Calculated properties

Formula, Symmetry, System, Method, Remark, Result, measured
Cd3Mg2S5, R-3m, biaxially strained by -2% in the (10-10) plane, r²SCAN, -, "energy relative to the unstrained cell 7.778 meV/atom; mean in-plane stress, positive in tension -3.324 GPa", -
CdTe2Zn, Pmc2_1, "+4.5% shear, axes [100] and [001]", r²SCAN, -, static dielectric constant 10.5, -
SnO2, C2/m, -, N12, -, formation energy -1.67 eV/atom, "SnO2 (rutile, P42/mnm): formation enthalpy -138.8 kcal/mol"
RhSbV, F-43m, external pressure of 5 GPa, LDA, -, volume 17.2 Å³/atom, -
BaFe2O6Sr, Fm-3m, -, PBEsol, -, net magnetic moment 0.69 μB/atom, -
Rh3Si, I4/mcm, -, PET-OMAD-S (machine-learned potential), -, bulk modulus 255 GPa, -
AlBiBrS4Sb, Cm, -, r2SCAN+D3(BJ), without LO-TO splitting, highest zone-center phonon frequency 369 cm-1, -
C2NbSiTi2, P-6m2, -, PET-MAD-S 1.6 (machine-learned potential), -, formation energy -0.87 eV/atom, -
AlCaZn2, R-3m, -, WC, -, density of states within about 0.2 eV of the Fermi level 0.429 states/eV per atom; mean Fermi velocity 7.198 10⁵ m/s, -
Hf2Ni, I4/mcm, -, vdW-DF-cx, -, volume 17.4 Å³/atom, volume 17.95 Å³/atom (diffraction)
AuSnSr, P4/nmm, -, PBEsol, -, volume 27.5 Å³/atom, AuSnSr (Pnma): volume 25.91 Å³/atom (diffraction)
Cd3O4Zn, Cmmm, -, r²SCAN, -, formation energy -1.29 eV/atom, -
Al3PN2, P3m1, -, r²SCAN, -, volume 13.3 Å³/atom, -
Hf3SSe2Te3, P3m1, -4.5% biaxial strain in the (0001) plane, r2SCAN+D3(BJ), -, lowest optical phonon at the zone centre (negative if imaginary) 17.97 cm⁻¹, -
Ca4H6BrCl, C2/m, "+1.5% biaxial strain in the (010) plane, other dimensions held", DD-RSH-CAM, -, calculated band gap 3.42 eV, -
H2MoSr2, Fmmm, -, PBEsol, -, volume 21.2 Å³/atom, -
MgH4O2Br2, C2/m, -, DD-r2SCANH, -, calculated band gap 7.76 eV, -
Co2Fe8GeSn, I4/mmm, -, r²SCAN, -, density 8.307 g/cm³; mean distance to the nearest neighbour 2.521 Å; lattice constant a 4.275 Å; lattice constant c 16.54 Å; mean distance from the Ge site to its 14 nearest neighbours 2.750 Å, -
Pt2Se4Te2Zr, P3m1, -, r2SCAN+D3(BJ), -, density of states within about 0.2 eV of the Fermi level 0.180 states/eV per atom, -
IrNiZnZr, F-43m, -, PBEsol, -, density of states within about 0.2 eV of the Fermi level 0.629 states/eV per atom; mean Fermi velocity 4.347 10⁵ m/s; elastic constant C11 175.5 GPa; elastic constant C12 195.8 GPa; elastic constant C44 72.78 GPa, -
PtS4Se2Ti2, P3m1, with the lattice vectors of Hf2PtS4Se2, HSE06+D3(BJ), -, lowest optical phonon at the zone centre (negative if imaginary) 25.14 cm⁻¹, -
AlBP2, R3m, external pressure of 6 GPa, HSE06, -, calculated band gap 1.12 eV, -
ZnTiN2, I-42d, -, PBEsol, -, static dielectric constant 15.4, -
S2Sb, C2/m, biaxially strained by -0.5% in the (001) plane, SCAN+rVV10, -, "energy relative to the unstrained cell 0.465 meV/atom; mean in-plane stress, positive in tension -0.542 GPa", -